Computed values

At the r²SCAN level, tetragonal HfSiSe in #129 (+1% biaxial strain in the (001) plane) shows an average volume per atom of 18.3 Å³/atom. When unstrained HfSiSe (P4/nmm) is measured, the volume is 18.27 Å³/atom (diffraction).
According to PBEsol, Ba2RuTaO6 in Fm-3m (+2% uniaxial strain along [001]) has an average volume per atom of 13.2 Å³/atom.
At the SCAN level, wurtzite InSb shows an average volume per atom of 34.7 Å³/atom. Experiment gives InSb (F-43m) a volume of 33.98 Å³/atom (diffraction).
According to GFN1-xTB (tight binding), trigonal CSi5 in #156 has an average volume per atom of 18.3 Å³/atom.
According to PBEsol, rhombohedral Sb in R-3m has an average volume per atom of 29.9 Å³/atom. In experiments on it, the volume is 30.21 Å³/atom (299 K, diffraction).
At the PBE level, ScAlO3 in Cm (-2% biaxial strain in the (100) plane) shows an average volume per atom of 11.2 Å³/atom. In the lab, unstrained ScAlO3 (Pnma) shows a volume of 9.30 Å³/atom (diffraction).
At the PBE level, zinc blende ZnO shows an average volume per atom of 12.3 Å³/atom. Experimentally, ZnO (P63mc) has a volume of 11.80 Å³/atom (diffraction).
According to PBE, monoclinic Ge4Si5C5 in #8 (-3.6% uniaxial strain along [100]) has an average volume per atom of 13.8 Å³/atom.
According to PBE, rhombohedral CrTiO3 in #148 has an average volume per atom of 10.2 Å³/atom.
At the LDA level, rhombohedral KAsCO in #160 shows an average volume per atom of 23.9 Å³/atom.
According to r²SCAN, rhombohedral NbNaN2 in #166 has an average volume per atom of 11.9 Å³/atom.
At the MACE-MPA-0 (machine-learned potential) level, hexagonal Mg2Ni in P6222 (-0.5% biaxial strain in the (11-20) plane) shows an average volume per atom of 17.2 Å³/atom. Measurements on unstrained Mg2Ni (P6222) find a volume of 17.25 Å³/atom (diffraction).
According to PET-OMat-S (machine-learned potential), hexagonal TaP in #187 (at 10 GPa) has an average volume per atom of 15.2 Å³/atom.
At the PET-OMAD-S (machine-learned potential) level, Na2Cl3 in R-3c shows an average volume per atom of 24.0 Å³/atom.
According to SevenNet-l3i5 (machine-learned potential), tetragonal AgCuIrRu in #99 has an average volume per atom of 14.8 Å³/atom.
At the PBE+D3(BJ) level, InS in P63/mmc shows an average volume per atom of 26.4 Å³/atom. Measurements on InS (Pnnm) find a volume of 23.29 Å³/atom (diffraction).
At the PET-OMat-S (machine-learned potential) level, MgZnO2 in Cm (at 2 GPa) shows an average volume per atom of 12.1 Å³/atom.
At the GFN1-xTB (tight binding) level, orthorhombic Ti3HfO8 in #65 (+3% biaxial strain in the (010) plane) shows an average volume per atom of 10.2 Å³/atom.
According to AM05, theta-TaN has an average volume per atom of 10.6 Å³/atom. Measurements on it find a volume of 10.78 Å³/atom (diffraction).
According to r²SCAN, Cr3Si in Pm-3n (-2% biaxial strain in the (110) plane) has an average volume per atom of 10.9 Å³/atom. Experiment gives unstrained Cr3Si (Pm-3n) a volume of 11.81 Å³/atom (diffraction).
At the PBE level, monoclinic HfO2 in #14 (+0.8% uniaxial strain along [010]) shows an average volume per atom of 11.8 Å³/atom. Experimentally, unstrained HfO2 (P21/c) has a volume of 11.53 Å³/atom (diffraction).
At the PBE+U level, Gd2AuCd11 in Pmc21 shows an average volume per atom of 23.4 Å³/atom.
According to optB88-vdW, Pb4Sn2Bi2O13 in Imm2 has an average volume per atom of 16.1 Å³/atom.
According to LDA, trigonal MoWS3Te in #156 (-3% biaxial strain in the (0001) plane) has an average volume per atom of 17.7 Å³/atom.